Calculated properties

Compound & Symmetry & experiment & Functional & Remark & Formation enthalpy [eV per atom] \\
\hline
HfSiCSn & R3m & - & TM & - & 0.5 \\
RhAl & I4$_1$/amd & RhAl (Pm-3m): formation enthalpy = -212.7 kJ/mol (powder, direct synthesis calorimetry) & r2SCAN & - & -0.8 \\
MnAsS$_4$ & C2/m & - & r²SCAN+rVV10 & - & -0.5 \\
Lu6TeO12 & R-3 & - & PBEsol & - & -3.2 \\
Nb$_2$HfCaB$_8$ & Immm & - & PET-OMat-S (machine-learned potential) & - & -0.7 \\
Al$_8$Sc$_3$Ba & P3m1 & - & rev-vdW-DF2 & doubtful: it includes the strain energy of another functional's geometry & -0.3 \\
LaPb$_2$S$_3$ & P-3m1 & - & MS-PBEl & - & -1.0 \\
Sb3GaS4Te2 & Cm & - & SOGGA & - & -0.1 \\
Cr2CoAl3 & P4/mmm & - & WC & not the ground state; doubtful: it includes the strain energy of another functional's geometry & -0.2 \\
Ge$_3$Sb$_2$S$_6$ & R3m & - & vdW-DF2 & doubtful: it includes the strain energy of another functional's geometry & -0.3 \\
AlGaB$_2$As$_4$ & Amm2 & - & r2SCAN & - & -0.1 \\
NbO10P2Sb & P4mm & - & PBEsol & - & -2.1 \\
Rh$_2$LaGeP & I4mm & - & BEEF-vdW & - & -1.0 \\
ZrAgKF$_6$ & P312 & - & r²SCAN+rVV10 & - & -3.2 \\
Cu$_2$KAs$_2$ & I4/mmm & - & r2SCAN & - & -0.3 \\
HgNaLiF$_6$ & P312 & - & HSE06 & - & -1.6 \\
Sn$_8$Mg & I4/mmm & - & r2SCAN & - & 0.2 \\
Mg$_4$BeS$_4$Te & R3m & - & r2SCAN & - & -1.3 \\
AuPt$_2$Y$_2$Ca & I4mm & - & r²SCAN+D3(BJ)-ATM & - & -1.1 \\
MgB$_2$SeS$_3$ & Cm & - & r2SCAN & - & -0.7 \\
ZnCoZr & Imma & - & PET-OMat-S (machine-learned potential) & - & -0.2 \\
K2AgAuTe2 & P-6m2 & - & MACE-MPA-0 (machine-learned potential) & - & -0.7 \\
NiSr$_2$BaO$_4$ & C2/c & - & GAM & doubtful: it includes the strain energy of another functional's geometry & -1.8 \\
Ga$_2$SbBi & I-42d & - & r2SCAN & - & -0.1 \\